NaSnP [P6_3mc] | DFT-r2SCAN | V/N 26 Å^3/atom
CuBr [Cmcm] | r2SCAN+rVV10 | V/N 23 Å^3/atom [experiment: CuBr (F-43m): volume = 23.09 Å³/atom (diffraction)]
K2ZrAs2O6 [R-3m] | r2SCANh | V/N 16 Å^3/atom
Sr2H2(BH4)I [R3m] | DFT-r2SCAN | V/N 18 Å^3/atom
KLaBi2O6 [R3] | DFT-r2SCAN | V/N 16 Å^3/atom
Hg2SiF6 [P3m1] | DFT-r2SCAN | V/N 18 Å^3/atom
SrCaTe2O6 [P-1] | DFT-r2SCAN | V/N 16 Å^3/atom
L12 Pt3Ga | DFT-r2SCAN | V/N 15 Å^3/atom [experiment: Pt3Ga (P4/mbm): volume = 14.76 Å³/atom (diffraction)]
LiNi6Si4 [P-6m2] | DFT-r2SCAN | V/N 12 Å^3/atom
Li3YN2 [P-3m1] | DFT-r2SCAN | V/N 10 Å^3/atom
In2Al2Sb2O7 [P-3m1] | DFT-HSE06 | V/N 18 Å^3/atom
Li2Mg2Hg5Cd [P4/mmm] | DFT-r2SCAN | V/N 20 Å^3/atom
PdZrCl8 [P2] | HSE06+D3 | V/N 25 Å^3/atom
Tl4Sn3Se5 [P1] | r2SCAN+rVV10 | V/N 31 Å^3/atom
CuInSnTe4 [I-4] | r2SCAN+rVV10 | V/N 32 Å^3/atom
LaNiGe [P213] | r2SCAN+rVV10 | V/N 21 Å^3/atom
Li2NiAsH [R3m] | DFT-r2SCAN | V/N 13 Å^3/atom
BaCa3Zr4O12 [R-3] | DFT-r2SCAN | V/N 13 Å^3/atom
PtCu3 [Pm-3m] | DFT-r2SCAN | V/N 12 Å^3/atom
YNiSi [P-6m2] | DFT-r2SCAN | V/N 18 Å^3/atom
SrHf3S6 [C2/m] | DFT-r2SCAN | V/N 24 Å^3/atom
ScCo2Be [Fm-3m] | DFT-r2SCAN | V/N 12 Å^3/atom
Rb3Sb2Br9 [P-3m1] | r2SCAN+rVV10 | V/N 36 Å^3/atom [experiment: volume = 37.89 Å³/atom (diffraction)]
FrBiF6 [R-3] | DFT-r2SCAN | V/N 20 Å^3/atom